DFT results

Compound & Space group & Case & observed & Method & Remark & Bulk elastic modulus [GPa] \\
\hline
Co5Pd3 & Pmm2 & - & - & PET-OMat-S (machine-learned potential) & - & 154 \\
BiFeO$_4$ & I4$_1$/a & - & - & PBEsol & - & 122 \\
Au$_2$GaY$_4$Zn & R$\bar{3}$m & - & - & PET-OMat-S (machine-learned potential) & - & 71 \\
Al$_2$Mg$_3$Se$_6$ & R3 & - & - & PBEsol & - & 33 \\
Au$_2$C$_3$S$_3$ & P$\bar{1}$ & - & - & PET-OMAD-S (machine-learned potential) & - & 23 \\
GaNi$_4$SnTi$_2$ & P4/mmm & - & - & PBEsol & - & 170 \\
Al$_4$Ca$_2$Ga$_3$Li & P$\bar{4}$m2 & - & - & PBEsol & - & 57 \\
MgNi$_2$Si$_2$ & Cmcm & - & - & MACE-MPA-0 (machine-learned potential) & - & 116 \\
CuNiTi$_4$ & P4/mmm & - & - & PBEsol & - & 145 \\
Sb2Te3 & R-3c & - & Sb2Te3 (R-3m): bulk modulus 40 GPa (equation of state with B' = 4.0) & PET-OMAD-S (machine-learned potential) & doubtful: the cell is unstable against strain in DFT & 37 \\
AuCMnSc$_2$ & P4/mmm & - & - & LDA & not the ground state; doubtful & 160 \\
TaSi3C4 & Amm2 & - & - & r2SCAN & - & 211 \\
AlPdSr$_2$ & R3m & - & - & HSE06 & - & 23 \\
ordered Zr$_{0.5}$Ti$_{0.5}$Co & Fm$\bar{3}$m & - & - & PBEsol & - & 150 \\
Ba$_4$Pd & Pm$\bar{3}$m & lattice fixed to that of Ba$_4$Ni & - & r2SCAN & - & 17 \\
As$_2$CdLaLi & P3m1 & - & - & HSE06 & - & 60 \\